## cubic K₃P [Fm3̄m, #225]
r2SCAN results
calculated smallest valence-to-conduction band gap at the same k-point: 1.533 eV

## anatase TiO₂ [I4₁/amd, #141], +2% (001) biaxial strain
Buckingham (force field) results
average volume per atom: 12 Å^3/atom
experimental value: unstrained TiO2 (I41/amd): volume 12.01 Å³/atom (diffraction)

## zinc-blende AlP [F4̄3m, #216], under 2 GPa
HSE06 results
calculated E_gap: 2.3 eV
experimental value: AlP (F-43m) at ambient pressure: band gap 2.42 eV (298 K)

## B2 RuAl [Pm-3m], -0.8% uniaxial strain along [110]
PBEsol results
mass density: 8.098 g/cm3
average nearest-neighbor distance: 2.566 Å
shortest Al–neighbor distance in the first coordination shell: 2.566 Å
maximum first-shell Al–neighbour separation r_max: 2.582 Å
average transverse strain: 0.216 %
experimental value: unstrained RuAl (CsCl type (B2), Pm-3m): density 7.87 g/cm³ (theoretical density)

## antifluorite Rb2Te [Fm-3m]
PBEsol results
B0: 13 GPa

## orthorhombic NbWMo₂ [Cmmm, #65]
PET-OMAD-S (machine-learned potential) results
remark: without LO-TO splitting
highest Γ-point phonon frequency: 241 cm^-1

## wurtzite AlN
PBE+D3(BJ) results
hole conductivity effective mass (directional harmonic mean): 0.666 m_0

## antifluorite Li2Te [Fm-3m], +2.4% uniaxial strain along [111]
GW (G0W0@PBE) results
calculated E_gap: 3.7 eV

## Y4PS3 [Pm-3m]
PBEsol results
polycrystalline shear wave velocity: 3.507 km/s
θD from the mean sound velocity: 422.2 K

## hexagonal Ta₂AsP [P6̄m2, #187]
PBEsol results
density of electronic states g(E) within roughly 0.2 eV on either side of the Fermi level: 0.147 states/eV per atom
Hill-averaged shear modulus GH: 125.5 GPa
Hill Young's modulus EH: 311.8 GPa
elastic modulus C11: 288.2 GPa
elastic modulus C12: 115.1 GPa
elastic modulus C13: 160.1 GPa

## CrB-type NbB [Cmcm], +1.12% shear strain between [010] and [001]
PBEsol results
electrical resistivity at 300 K: 9 micro-ohm cm
experimental value: unstrained NbB (CrB type, Cmcm): resistivity 64.5 μΩ cm (ceramic, hot-pressed)

## LiBePS4 [I-4]
PET-OMat-S (machine-learned potential) results
B0: 36 GPa

## ScInN2 [P3m1], +3.6% biaxial strain in the (0001) plane, other dimensions held
GW (G0W0@PBE) results
calculated smallest valence-to-conduction band gap at the same k-point: 1.845 eV

## trigonal AgIn₃ [P3̄m1, #164]
PBE+D3(BJ) results
formation energy per atom: 0.0 eV atom⁻¹

## cubic CdTe
PBE results
average volume per atom: 36 Å^3/atom
experimental value: volume 34.01 Å³/atom (diffraction)

## Ni3O2 [R-3m]
PET-OMAD-S (machine-learned potential) results
frequency of the lowest Γ-point optical mode (negative values denote imaginary frequencies): 157.2 cm^-1

## trigonal GaAlP₂ [P3m1, #156], -1% (0001) biaxial strain
PBEsol results
B0: 91 GPa

## wurtzite BeO
TPSS results
average volume per atom: 7 Å^3/atom
experimental value: volume 6.90 Å³/atom (diffraction)

## In [I4/mmm], +3% shear strain between [001] and [100]
PBEsol results
remark: doubtful
electrical resistivity at 300 K: 8 micro-ohm cm
experimental value: unstrained In (body-centered tetragonal, I4/mmm): resistivity 8 μΩ cm (273 K)

## rhombohedral CaCN₂ [R3̄m, #166]
WC results
remark: without LO-TO splitting
highest Γ-point phonon frequency: 2059 cm^-1
experimental value: highest zone-centre phonon 2031 cm⁻¹ (powder, IR absorption)

## hcp La [P6₃/mmc, #194], under 2 GPa
r2SCAN results
ΔV/V0: -7.368 %

## alpha-Zr [P6₃/mmc, #194], under 6 GPa
r2SCAN results
remark: without LO-TO splitting
highest Γ-point phonon frequency: 171 cm^-1

## cubic Li₃Sb [Fm3̄m, #225], uniaxially strained by +0.5% along [111]
PBE results
calculated E_gap: 0.7 eV
experimental value: unstrained Li3Sb (β, Fm-3m): band gap 1.25 eV

## zinc-blende BeSe [F4̄3m, #216]
PET-OMAD-S (machine-learned potential) results
aggregate compressional wave velocity VP: 5.772 km/s
polycrystalline shear wave velocity: 3.442 km/s
θD from the mean sound velocity: 442.1 K